r2SCAN meta-GGA run on NaBiCu2O4 (sodium bismuth copper oxide) [Imm2] finished: formation energy = -1.04 eV atom⁻¹
HSE06 hybrid DFT run on SrCdO2 (strontium cadmium oxide) [Cmmm] finished: formation energy = -1.88 eV atom⁻¹
r²SCAN+U run on nickel orthotellurate [Cc] finished: formation energy = -1.20 eV atom⁻¹ [measured: Ni3TeO6 (R3): formation enthalpy = -1265 kJ/mol (powder, 298 K, transpiration vapour pressure)]
r2SCAN meta-GGA run on Mg2Cd3Pb4 [P4/nmm] finished: formation energy = -0.02 eV atom⁻¹
DFT (PBE) run on LuNa2IO6 [P21/c] finished: formation energy = -1.62 eV atom⁻¹
r²SCAN+rVV10 run on ordered BSe0.25S0.75 [R3m] finished: formation energy = -0.40 eV atom⁻¹
DFT (PBE) run on KBaIrP2 (potassium barium iridium phosphide) [Cmcm] finished: formation energy = -0.61 eV atom⁻¹
r²SCAN+rVV10 run on silver chromium disulfide [Fd-3m] finished: formation energy = -0.67 eV atom⁻¹
r²SCAN+U run on HgMnF6 (mercury manganese fluoride) [R-3] finished: formation energy = -2.21 eV atom⁻¹
r²SCAN+U run on CoICl [I212121] finished: formation energy = -0.67 eV atom⁻¹
r2SCAN meta-GGA run on MgInAlTe4 [I-4] finished: formation energy = -0.68 eV atom⁻¹
r2SCAN meta-GGA run on TeO3 [Imma] finished: formation energy = -0.88 eV atom⁻¹ [measured: TeO3 (R-3c): formation enthalpy = -348 kJ/mol (298 K)]
r2SCAN meta-GGA run on La2Pt2AsP [P-3m1] finished: formation energy = -1.50 eV atom⁻¹
r2SCAN meta-GGA run on NpZrC2 [P4/nmm] finished: formation energy = -0.57 eV atom⁻¹
r2SCAN meta-GGA run on V-Re-Al compound VRe2Al [Fm-3m] finished: formation energy = -0.29 eV atom⁻¹
DFT (PBE) run on Gd2CSe [P63mc] finished: formation energy = -1.07 eV atom⁻¹
r²SCAN+U run on FeVO5As [C2/c] finished: formation energy = -1.83 eV atom⁻¹
r2SCAN meta-GGA run on ScHfCo6B4 (scandium hafnium cobalt boride) [P6/mmm] finished: formation energy = -0.47 eV atom⁻¹
r2SCAN meta-GGA run on SrHgCd [P63/mmc] finished: formation energy = -0.47 eV atom⁻¹
r2SCAN meta-GGA run on InHf2NbO8 (indium hafnium niobium oxide) [P1] finished: formation energy = -3.12 eV atom⁻¹
r²SCAN+rVV10 run on molybdenum tetrabromide [P2/c] finished: formation energy = -0.65 eV atom⁻¹ [measured: MoBr4 (phase not stated): formation enthalpy = -76.8 kcal/mol (298 K)]
DFT (PBE) run on ThRu2Si2 [I4/mmm] finished: formation energy = -0.93 eV atom⁻¹
r2SCAN meta-GGA run on Li3AlCrN4 (lithium aluminum chromium nitride) [I-4] finished: formation energy = -0.80 eV atom⁻¹
r2SCAN meta-GGA run on CuCrHfSe4 (copper chromium hafnium selenide) [Imma] finished: formation energy = -1.02 eV atom⁻¹